compound  symmetry  system  experimental value  theory  result
CsCl-type LaZn  Pm$\bar{3}$m  -  a = 3.76 Å (diffraction)  DFT-r2SCAN  lattice parameter a 3.753 Å; D$_{calc}$ 6.416 g cm⁻³; average distance from each atom to its closest neighbor 3.250 Å
aluminium arsenide  -  under uniaxial strain of +2.25% in the [111] direction  unstrained AlAs (F-43m): volume = 22.67 Å³/atom (diffraction)  GFN1-xTB (tight binding)  average volume per atom 21.9 Å^3/atom
HfPtSi  F-43m  +0.75% biaxial strain in the (111) plane  -  GW (G₀W₀@PBE)  computed electronic band gap 1.58 eV
RuRh  R$\bar{3}$m  -  -  DFT-PBEsol  D$_{calc}$ 12.62 g cm⁻³; average distance from each atom to its closest neighbor 2.660 Å; lattice parameter a 2.660 Å; cell parameter along the c axis 13.13 Å; average distance from the Rh site to its 12 nearest neighbors 2.667 Å